Computed values

Formula & Space group & observed & Method & Volume [A^3/atom] \\
\hline
ZnBN & P$\bar{6}$m2, hexagonal & - & r2SCAN+rVV10 & 11.8 \\
CNCl (chlorocyanogen) & Pmmn, orthorhombic & volume = 21.63 Å³/atom (diffraction) & rev-vdW-DF2 & 19.8 \\
AgI2La2N2 & I4/mmm & - & r2SCAN+rVV10 & 24.7 \\
CuIn$_2$Se$_4$ & I$\bar{4}$, tetragonal & - & r2SCAN+rVV10 & 25.8 \\
Ti$_6$IrSb & Pm$\bar{3}$, cubic & - & r²SCAN & 16.5 \\
CoSeCl & Pmmn & - & r2SCAN+rVV10 & 18.9 \\
LiInBr4 & I-4 & - & r2SCAN+rVV10 & 31.1 \\
AgHg$_2$Au$_3$S$_4$ & P$\bar{1}$, triclinic & - & r2SCAN+rVV10 & 23.0 \\
ZrB (zirconium monoboride) & Cmcm, orthorhombic & - & r²SCAN & 13.5 \\
Li3PdSi & R3m & - & PBEsol & 13.7 \\
Bi3Se4 & R-3m & volume = 29.67 Å³/atom (diffraction) & r2SCAN+rVV10 & 29.1 \\
Ba$_2$CaGa & Cmcm, orthorhombic & - & r²SCAN & 43.9 \\
Sr$_2$Pd & I4/mmm, tetragonal & - & PBE & 35.1 \\
LiAlO$_2$ (lithium metaaluminate) & Fmm2, orthorhombic & LiAlO2 (P41212): volume = 10.43 Å³/atom (345 K, diffraction) & r²SCAN & 12.6 \\
Sr$_4$Sb$_4$I$_3$ & I4/mmm, tetragonal & - & optB86b-vdW & 34.4 \\
NaAgAs$_2$S$_4$ & C2, monoclinic & - & r²SCAN & 21.4 \\
TlPt2Se3 & P-3m1 & - & r2SCAN+rVV10 & 23.0 \\
SrNiPbSn$_3$ & Cmcm, orthorhombic & - & PBE & 26.0 \\
AlB2-type tantalum diboride & - & volume = 8.93 Å³/atom (diffraction) & r²SCAN & 9.1 \\
AgTiO(BO3) & P-6 & - & r²SCAN & 11.8 \\
cubic perovskite barium lithium fluoride & - & - & r²SCAN & 12.6 \\
TlNdO$_2$ & Fd$\bar{3}$m, cubic & - & r2SCAN+rVV10 & 17.9 \\
ZrAl$_4$C$_4$ & P$\bar{3}$m1, trigonal & - & r²SCAN & 11.8 \\
HfZrPdN & Cmcm, orthorhombic & - & r²SCAN & 15.2 \\
RbSbCl6 & C2/c & - & r²SCAN & 29.1 \\
CsCdSb & P2$_1$3, cubic & - & r²SCAN & 40.2 \\
Ca$_2$Ni$_2$H$_3$ & R$\bar{3}$m, rhombohedral & - & r²SCAN & 12.0 \\
K$_2$(IO$_3$)(NO$_3$) & R3, rhombohedral & - & r²SCAN & 17.9 \\
SrY$_2$Si$_3$O$_{10}$ & P4/mmm, tetragonal & SrY2Si3O10 (P-1): volume = 12.83 Å³/atom (diffraction) & r²SCAN & 10.5 \\
LaInSn$_2$ & P4/mmm, tetragonal & - & r²SCAN & 27.4 \\
Na$_2$LiPdH$_6$ & Fm$\bar{3}$m, cubic & - & r²SCAN & 9.7 \\
CdVO3Cl & Pnma & - & r²SCAN & 16.5 \\